Calculated properties

compound	symmetry	system	observed	method	remark	result
HfMoN2	#187	-	-	MACE-MPA-0 (machine-learned potential)	doubtful: it relaxed to a cell whose proportions differ from the given one's by over 8%	volume per atom 10.9 Å³/atom
ordered MoS1.75Se0.25	#8	uniaxial ε_[010] = +1.5%, ε_⊥ = 0	-	GFN1-xTB (tight binding)	doubtful: it relaxed to a cell whose proportions differ from the given one's by over 8%	calculated minimum direct energy gap 1.032 eV
SnPtS2Se2	-	free-standing 2D crystal	-	WC	-	ionization potential (IP) 5.99 eV
rutile PtO2	#136	-	-	vdW-DF-cx	-	mean density of states in a window of roughly ±0.2 eV centred on E_F 0.547 states/eV per atom
NaLiB2H8	Amm2	-	-	DFT-PBEsol	-	electron effective mass m* 1.01 m_e
GeSb	#225	biaxially strained by +3% in the (001) plane	-	DFT-PBE	-	calculated band gap E_g 0.00 eV
tetragonal CsAuBr3 perovskite	-	-	band gap = 1.6 eV (optical measurement)	PBE0@PBE	-	calculated minimum direct energy gap 1.734 eV
ordered TaW0.5Mo0.5S4	#25	-3% biaxial strain in (010), no Poisson relaxation	-	DFT (LDA)	-	mean density of states in a window of roughly ±0.4 eV centred on E_F 0.413 states/eV per atom
Ca2Ge	Fm-3m	-	Ca2Ge (P63mc): volume = 31.39 Å³/atom (diffraction)	revTPSS	-	volume per atom 29.9 Å³/atom
ScInAlN3	#8	Cm-ordered, unlike-pair fraction 29%	-	DFT-PBE	-	m_h* (harmonic average over directions) 0.643 m_e; energy relative to the ordered Cc structure -1.232 meV atom⁻¹
AsB3O6	#5	uniaxial strain ε = +2% along [001]	-	DFT-PBEsol	-	m_h* (harmonic average over directions) 2.476 m_e; strain energy 1.802 meV atom⁻¹; σ_uniaxial (tensile > 0) 3.053 GPa
Fe4Co3Pt	#65	-	-	EAM (force field)	without LO-TO splitting	highest phonon wavenumber at q = 0 (without LO–TO splitting) 311 cm^-1
SnMoSe3S	-	free-standing 2D crystal	-	DFT-PBE	doubtful	E_vac − E_F 5.56 eV
CsBr	#221	lattice fixed to that of TlBr	-	DFT-PBEsol	-	mean nearest-neighbour (NN) spacing 3.385 Å; ⟨d⟩ from the Cs site to its 8 NNs 3.385 Å
Ga2AlPSb2	P3m1	+1.5% biaxial strain in the (0001) plane	-	DFT-PBEsol	-	volume per atom 26.5 Å³/atom
willemite-II Si3N4	I-43d	+2% biaxial strain in the (001) plane	unstrained Si3N4 (P63/m): volume = 10.39 Å³/atom (150 K, diffraction)	PET-OMAD-S+D3(BJ) (machine-learned potential)	-	volume per atom 9.6 Å³/atom
PtCoOSe	R3m	+0.75% uniaxial strain along [1-100]	-	DFT-r2SCAN	-	average Fermi velocity 4.271 10⁵ m/s
ordered AlSe0.625S0.375	#156	lattice fixed to that of Ga8Se5S3	-	PBE+D3(BJ)	-	calculated band gap E_g 0.98 eV
PtMn3	#221	-	-	DFT (LDA)	not the ground state; doubtful	average Fermi velocity 3.183 10⁵ m/s
InCuGa2O4	#187	biaxially strained by +1.6% in the (10-10) plane	-	DFT-PBEsol	-	volume per atom 12.1 Å³/atom
Sr2ZrSnO6	#87	biaxially strained by +2% in the (110) plane	-	PW91	doubtful	electron effective mass m* 0.49 m_e
TiSi2O6	C2	+1.6% uniaxial strain along [010]	-	GLLB-SC	-	calculated band gap E_g 6.88 eV
B2 TiRu	Pm-3m	-	formation enthalpy = -154 kJ/mol, or -0.7981 eV/atom (calorimetry)	DFT-PBE	doubtful: it includes the strain energy of another functional's geometry	enthalpy of formation -0.74 eV atom⁻¹
β-Ge3N4	#176	-	-	DFT-r2SCAN	doubtful	m_h* (harmonic average over directions) 6.223 m_e